Calculated properties

According to PBEsol, the titanium zinc germanide Ti₂ZnGe₃ in Amm2 ((100)-plane biaxial strain: +1%) (remark: without LO-TO splitting) has a highest phonon wavenumber at q = 0 (without LO–TO splitting) of 308 cm⁻¹. At the PBEsol level, wurtzite zinc telluride in P6₃mc (under biaxial strain of +2.4% in the (10-10) plane, other dimensions fixed) (remark: doubtful) shows a mean clamped-ion dielectric constant of 8.934 and a long-wavelength index of refraction (isotropic average) of 2.989. Experimentally, unstrained ZnTe (F-43m) has an electronic permittivity of 7.4. Experimentally, unstrained ZnTe (cubic, point group -43m, F-43m) has a refractive index of 3.01 (single crystal, at 616 nm). At the r2SCAN+D3(BJ) level, SnMo₃S₆Te₂ in P3m1 shows a ΔH_f of -0.6 eV atom⁻¹. According to PET-OMat-S (machine-learned potential), Mg2SeTe in I-42d (+1.5% biaxial strain in the (100) plane, other dimensions held) has an E_strain of 3.589 meV atom⁻¹ and an average in-plane stress (tensile positive) of 1.192 GPa. According to r2SCAN, Hg2SnSiAs4 in I-4 (remark: without LO-TO splitting) has a highest phonon wavenumber at q = 0 (without LO–TO splitting) of 360 cm⁻¹. According to PBEsol, Ba2Ga2AlSi in P-4m2 has a volume per atom of 27 Å^3/atom. According to evGW0@r2SCAN, ordered BaCaSi₀.₅Ge₀.₅O₄ in Pm has a calculated min. direct gap of 6.591 eV. According to PBEsol, MgCu2-type YNi₂ (lattice taken from CmNi2) has an average nearest-neighbor distance of 2.634 Å and a mean bond length between the Y site and its 16 nearest neighbours of 2.953 Å. At the r2SCAN+rVV10 level, indium niobate in I4₁md shows a volume per atom of 12 Å^3/atom. When InNbO4 (P2/c) is measured, the volume is 11.96 Å³/atom (diffraction). According to HSE06, the zinc indium germanide ZnInGe₃ in Cm has a calculated E_gap of 0.0 eV. According to PBEsol, AuMn₂Zn intermetallic in I-4m2 (remark: not the ground state) has a minimum optical phonon frequency ω_min at the Γ point (imaginary modes negative) of 132.6 cm⁻¹. At the optB88-vdW level, CdAlSbSe in R3m shows a Debye temperature from elastic constants of 228.8 K. According to HSE06, Mg₃Zn₃GeO₈ in C2/m has a calculated E_gap of 4.0 eV. According to PET-MAD-S 1.6 (machine-learned potential), Cu₂CdSiSeTe₃ in Cm (-2% [100] uniaxial strain) has a volume per atom of 26 Å^3/atom. According to r2SCAN+D3(BJ), the copper scandium aluminum chloride Cu₂ScAlCl₈ in C2 has a mean clamped-ion dielectric constant of 3.295 and a long-wavelength index of refraction (isotropic average) of 1.815. At the SCAN+rVV10 level, sodium indate in I-42d (remark: doubtful: it relaxed to a cell whose proportions differ from the given one's by over 8%) shows a ΔH_f of -1.8 eV atom⁻¹.